Simulation summary

compound	symmetry	system	method	remark	result	expt.
PbCa₃	Pm3̄m	-	r²SCAN	-	lattice constant a 5.047 Å; crystal density 4.230 g cm⁻³; avg. NN distance r_NN 3.568 Å; shortest Ca–X distance (X in the first shell) 3.568 Å; maximum distance from Ca to its first-shell neighbors 3.568 Å	-
ZnCd₂MgO₄	Pm	[001] axis strained uniaxially by +1%	GGA-PBEsol	-	lattice constant a 5.234 Å; b lattice parameter 3.400 Å; lattice constant c 6.192 Å; crystal density 5.704 g cm⁻³; avg. NN distance r_NN 2.026 Å; shortest Mg–X distance (X in the first shell) 1.962 Å	-
MnCuCsF₅	Imma	-	PBE+U	-	lattice constant a 6.713 Å; b lattice parameter 7.726 Å; lattice constant c 10.74 Å	-
cubic caesium lead fluoride	-	-	GGA-PBEsol	-	lattice constant a 4.804 Å; crystal density 5.949 g cm⁻³; avg. NN distance r_NN 2.601 Å; shortest Pb–X distance (X in the first shell) 2.402 Å; maximum distance from Pb to its first-shell neighbors 2.402 Å	a = 4.775 Å (diffraction), density 6 g/cm³
MnP-type nickel monosilicide	Pnma	at p = 6 GPa	r²SCAN	-	lattice constant a 5.070 Å; b lattice parameter 3.319 Å; lattice constant c 5.480 Å; crystal density 6.253 g cm⁻³; avg. NN distance r_NN 2.247 Å; shortest Si–X distance (X in the first shell) 2.247 Å	NiSi (Pnma): a = 5.186, b = 3.331, c = 5.625 Å (powder X-ray diffraction, on the paper's own axes); NiSi (Pnma) at ambient pressure: density 5.92 g/cm³
CoPd	R3̄m	-	GGA-PBEsol	not the ground state	lattice constant a 2.644 Å; lattice constant c 12.62 Å; crystal density 10.78 g cm⁻³; avg. NN distance r_NN 2.600 Å	-
NdCrSb3	Pbcm	-	GGA-PBE	-	lattice constant a 13.12 Å; b lattice parameter 6.239 Å; lattice constant c 6.141 Å	-
ordered Hf₀.₈Zr₀.₂Se₂	-	two-dimensional structure	r²SCAN	-	lattice constant a 3.780 Å; b lattice parameter 32.68 Å; avg. NN distance r_NN 2.670 Å; vertical height h between the lowest and highest atoms 3.116 Å; shortest Hf–X distance (X in the first shell) 2.668 Å; maximum distance from Hf to its first-shell neighbors 2.673 Å	-
CuCdSSe	P3m1	at p = 4 GPa	r²SCAN	-	lattice constant a 3.782 Å; lattice constant c 6.792 Å; crystal density 5.664 g cm⁻³; avg. NN distance r_NN 2.334 Å; average Cu-site bond length (4 nearest neighbors) 2.288 Å	-
PbTiO3	Amm2	-	GGA-PBE	-	lattice constant a 3.908 Å; b lattice parameter 5.692 Å; lattice constant c 5.848 Å; crystal density 7.738 g cm⁻³; avg. NN distance r_NN 1.985 Å; shortest Ti–X distance (X in the first shell) 1.832 Å	PbTiO3 (tetragonal, P4mm): density 7.95 g/cm³ (single crystal, 293 K)
Mn2FePtZn4	Pmmm	-	GGA-PBEsol	-	lattice constant a 2.704 Å; b lattice parameter 5.309 Å; lattice constant c 7.288 Å; crystal density 9.879 g cm⁻³; avg. NN distance r_NN 2.606 Å; shortest Pt–X distance (X in the first shell) 2.654 Å	-
InGaPSb	Pmm2	+1.2% biaxial strain in the (100) plane	GGA-PBEsol	-	lattice constant a 4.155 Å; b lattice parameter 4.304 Å; lattice constant c 6.103 Å; crystal density 5.131 g cm⁻³; avg. NN distance r_NN 2.532 Å; shortest Sb–X distance (X in the first shell) 2.640 Å	-
Ti2Nb2Co5Ni	P4/mmm	-	GGA-PBE	-	lattice constant a 3.049 Å; lattice constant c 14.24 Å; crystal density 7.965 g cm⁻³; avg. NN distance r_NN 2.556 Å	-
ordered Mg₀.₇₅Zn₀.₂₅O	Cmmm	biaxially strained by -2% in the (001) plane	GGA-PBEsol	-	lattice constant a 5.851 Å; b lattice parameter 8.281 Å; lattice constant c 3.027 Å; crystal density 4.581 g cm⁻³; avg. NN distance r_NN 2.065 Å; shortest Mg–X distance (X in the first shell) 2.050 Å	-
ordered W₀.₅Mo₁.₅N	C2/m	biaxially strained by -2% in the (010) plane	r²SCAN	-	lattice constant a 9.011 Å; b lattice parameter 4.298 Å; lattice constant c 8.235 Å; crystal density 11.70 g cm⁻³; avg. NN distance r_NN 2.090 Å; shortest N–X distance (X in the first shell) 2.070 Å	-
Cd₃Cu₆FeLa₂	P2/m	-	GGA-PBE	-	lattice constant a 5.337 Å; b lattice parameter 4.303 Å; lattice constant c 9.783 Å; interaxial angle β in the conventional cell 92.40 °	-
WSnO₅	Pm	-	GGA-PBEsol	-	lattice constant a 3.794 Å; b lattice parameter 3.778 Å; lattice constant c 6.730 Å; crystal density 6.650 g cm⁻³; avg. NN distance r_NN 1.898 Å; interaxial angle β in the conventional cell 98.00 °	-
FeLi₂Te₂	P4̄m2	AFM, alternating (001) planes	GGA-PBE	-	lattice constant a 4.398 Å; lattice constant c 6.633 Å; crystal density 4.206 g cm⁻³; avg. NN distance r_NN 2.722 Å	-
CuNiTi	I4mm	[110] axis strained uniaxially by -1%	LDA	-	lattice constant a 3.048 Å; lattice constant c 7.753 Å; crystal density 7.843 g cm⁻³; avg. NN distance r_NN 2.480 Å; shortest Cu–X distance (X in the first shell) 2.504 Å; maximum distance from Cu to its first-shell neighbors 2.583 Å	-
fluorite-type cobalt disilicide	-	at p = 1.5 GPa	r²SCAN	-	lattice constant a 5.300 Å; crystal density 5.135 g cm⁻³; avg. NN distance r_NN 2.295 Å; shortest Co–X distance (X in the first shell) 2.295 Å; maximum distance from Co to its first-shell neighbors 2.295 Å; dilatation ΔV/V -0.745 %	CoSi2 (CaF2 type (C1), Fm-3m) at ambient pressure: a = 5.367 Å (X-ray diffraction); CoSi2 (cubic, Fm-3m) at ambient pressure: density 4.954 g/cm³
MoZr2TiSi8	Amm2	-	r²SCAN	-	lattice constant a 7.215 Å; b lattice parameter 3.597 Å; lattice constant c 14.23 Å; crystal density 4.954 g cm⁻³; avg. NN distance r_NN 2.525 Å; shortest Si–X distance (X in the first shell) 2.381 Å	-
ordered Hf₀.₂₅Zr₀.₇₅O₂	Pmm2	biaxially strained by +1% in the (100) plane	GGA-PBEsol	-	lattice constant a 3.551 Å; b lattice parameter 7.227 Å; lattice constant c 5.216 Å; crystal density 7.197 g cm⁻³; avg. NN distance r_NN 2.066 Å; shortest Zr–X distance (X in the first shell) 2.065 Å	-
RuTiSr₂O₆	P4/mbm	biaxially strained by +1% in the (001) plane	GGA-PBE	-	lattice constant a 5.606 Å; lattice constant c 7.925 Å; crystal density 5.603 g cm⁻³; avg. NN distance r_NN 2.109 Å; shortest Ru–X distance (X in the first shell) 2.008 Å; maximum distance from Ru to its first-shell neighbors 2.012 Å	-
Ti₂HfSiO₈	Pmmm	-	r²SCAN	-	lattice constant a 2.959 Å; b lattice parameter 6.464 Å; lattice constant c 6.511 Å; crystal density 5.738 g cm⁻³; avg. NN distance r_NN 1.904 Å; shortest Ti–X distance (X in the first shell) 1.904 Å	-
wurtzite GaN	P63mc	-1.5% biaxial strain in the (0001) plane	GGA-PBE	-	lattice constant a 3.170 Å; lattice constant c 5.279 Å; crystal density 6.053 g cm⁻³; avg. NN distance r_NN 1.949 Å; shortest Ga–X distance (X in the first shell) 1.949 Å; maximum distance from Ga to its first-shell neighbors 1.970 Å	GaN (wurtzite, P63mc): a = 3.189, c = 5.186 Å (single crystal, 5e+19 carriers per cm³, 298 K, high-pressure grown platelets); unstrained GaN (hexagonal, P63mc): density 6.1 g/cm³ (293 K)
K2InBiI6	Fm-3m	at 3 GPa	GGA-PBEsol	-	lattice constant a 11.77 Å; crystal density 4.736 g cm⁻³; avg. NN distance r_NN 3.175 Å; shortest I–X distance (X in the first shell) 2.923 Å; maximum distance from I to its first-shell neighbors 2.964 Å; dilatation ΔV/V -13.04 %	-
SnCdCu₂O₄	P3̄m1	at p = 15 GPa	GGA-PBEsol	-	lattice constant a 3.196 Å; lattice constant c 11.51 Å; crystal density 6.884 g cm⁻³; avg. NN distance r_NN 1.853 Å; shortest Cu–X distance (X in the first shell) 1.720 Å; maximum distance from Cu to its first-shell neighbors 1.820 Å	-
NbTaTiN₃	Imm2	biaxially strained by +2.4% in the (010) plane	r²SCAN	-	lattice constant a 3.134 Å; b lattice parameter 4.298 Å; lattice constant c 9.562 Å; crystal density 9.381 g cm⁻³; avg. NN distance r_NN 2.135 Å; shortest Ta–X distance (X in the first shell) 2.164 Å	-
CoPtSmGe₂	P4/nmm	-	GGA-PBE	-	lattice constant a 4.157 Å; lattice constant c 10.36 Å	-
NbVO₄	Imm2	-	GGA-PBE	-	lattice constant a 3.999 Å; b lattice parameter 6.219 Å; lattice constant c 8.725 Å; crystal density 3.181 g cm⁻³; avg. NN distance r_NN 1.875 Å	-
CuAu-ordered In₀.₅Ga₀.₅Sb	-	biaxially strained by -1% in the (001) plane	LDA	-	lattice constant a 4.367 Å; lattice constant c 6.302 Å; crystal density 5.915 g cm⁻³; avg. NN distance r_NN 2.663 Å; shortest Ga–X distance (X in the first shell) 2.633 Å; maximum distance from Ga to its first-shell neighbors 2.633 Å	-
Ga₄Ni₅Ge	Cmcm	-	GGA-PBE	-	lattice constant a 3.950 Å; b lattice parameter 12.09 Å; lattice constant c 11.07 Å	-